Computed values

monoclinic zirconium molybdate in C2/c
functional: HSE06
n-type Fermi surface complexity factor Nv*K* from HSE06: 1
me* (HSE06, lightest direction): 1.08 m_0
HSE06 conduction-band effective mass in the heavy-mass direction: 2.24 m_0
HSE06 minimum direct CB1–CB2 splitting near the CBM: 0.27 eV
assured electron Fermi-surface complexity factor Nv*K* at the HSE06 level: 1
assured DOS mass md* for electrons from HSE06: 1.66 m_0

Y₂O₂(O₂) in C2/m
functional: r²SCAN+rVV10
D_calc: 5.26 g cm⁻³
energy above the lowest-energy combination of other phases: -17 meV atom⁻¹
atomization energy per atom: 6.64 eV atom⁻¹

grossite calcium dialuminate
functional: HSE06
n-type Fermi surface complexity factor Nv*K* from HSE06: 1
me* (HSE06, lightest direction): 0.42 m_0
HSE06 conduction-band effective mass in the heavy-mass direction: 0.45 m_0
HSE06 minimum direct CB1–CB2 splitting near the CBM: 2.49 eV
assured electron Fermi-surface complexity factor Nv*K* at the HSE06 level: 1
assured DOS mass md* for electrons from HSE06: 0.43 m_0

zirconium monophosphide (ZrP) in Fm-3m, (100) facet
functional: r²SCAN+rVV10
E_surf: 1.00 J/m²

ordered Cd₀.₅Zn₀.₅Te in I-42d
functional: HSE06 with spin-orbit coupling where it matters, averaged at 300 K, over all directions
average hole effective mass (HSE06): 0.51 m_0

Zr₅Sn₃S in P6₃/mcm, (0001) facet
functional: the study of adsorption in HSE06+D4 (starting from r²SCAN's structures)
energy of adsorption of hydrogen from D4-corrected HSE06: -0.99 eV

HfTa2Se6 in C2/m
functional: r²SCAN+D4
magnetic moment: 0.00 μ_B/atom

MoIn31P32 in P-43m
functional: r²SCAN+rVV10
rigidity modulus: 33 GPa
modulus of elasticity: 86 GPa

Cs₂AgTaS₄ in Fddd
functional: r2SCAN
volume: 33.3 Å³/atom
measured: volume = 32.40 Å³/atom (diffraction)

LaY₁₅Si₁₆ in Cmm2, dilute limit of La doping
functional: r2SCAN
dopant heat of solution ΔH_sol: -1.09 eV
dopant solution energy at the solubility limit: 0.33 eV
change in supercell volume induced by a single dopant atom: 8.7 Å^3
Eb (solute–vacancy): 0.14 eV

La₅Zn₂O₂ in Ima2
functional: r²SCAN+rVV10
heat of formation: -1.47 eV atom⁻¹

HfNbO₄ in I4₁md, (100) facet
functional: r²SCAN+rVV10
ionisation energy: 4.06 eV

ScHf in P-6m2, compare: elements
functional: LDA
DFT-LDA atomic volume: 21.33 Å³/atom
formation energy in the local density approximation: 0.008 eV atom⁻¹
largest atomic magnetic moment in the local density approximation: 0.00 μB

Hf₂NbC₂ in C2/c
functional: PBEsol
D_calc: 11.19 g cm⁻³
energy above the lowest-energy combination of other phases: 60 meV atom⁻¹
density of states at the Fermi energy: 0.39 per eV per atom

Ag₂MgGeS₄ in I-4, neutral S vacancy
functional: r2SCAN
net moment change per monovacancy (ΔM_vac): 0.00 μB

LaPd2Ga3 in P6/mmm, (10-10) surface
functional: r2SCAN
E_surf: 1.10 J/m²